Calculated properties

With GGA-PBEsol, we obtain for Mg2 O3 Zn1 (No. 139) a volume per atom of 9.5 Å^3/atom. With GGA-PBEsol, we obtain for AuAlGa (F-43m) (1 + 1 superlattice) a volume per atom of 18.2 Å^3/atom. Calculations on B20 PtAl (No. 198) (under 5 GPa) with GGA-PBEsol yield a volume per atom of 14.1 Å^3/atom. Calculations on epsilon-zirconium dihydride with GGA-PBE yield a volume per atom of 9.2 Å^3/atom. Measurements on it find a volume of 9.13 Å³/atom (diffraction). With GGA-PBEsol, we obtain for copper disulfide (No. 58) a volume per atom of 15.7 Å^3/atom. As measured, CuS2 (P21) has a volume of 15.46 Å³/atom (293 K, diffraction). With GGA-PBEsol, we obtain for Mo1 W2 (No. 164) a volume per atom of 15.6 Å^3/atom. With PET-OMat-S (machine-learned potential), we obtain for C1 N3 Ti4 (No. 221) a volume per atom of 9.7 Å^3/atom. Calculations on Al2 Ga1 N3 (No. 71) with GGA-PBEsol yield a volume per atom of 8.7 Å^3/atom. Calculations on InAl2As3 (P3m1) with PET-OMAD-S (machine-learned potential) yield a volume per atom of 24.6 Å^3/atom. With GGA-PBE, we obtain for Al2PAs (P3m1) a volume per atom of 22.1 Å^3/atom. With GGA-PBEsol, we obtain for ordered Mg0.5Cd0.5Se (No. 160) a volume per atom of 27.2 Å^3/atom. With GGA-PBEsol, we obtain for Co6 Ta1 Ti1 (No. 187) a volume per atom of 11.3 Å^3/atom.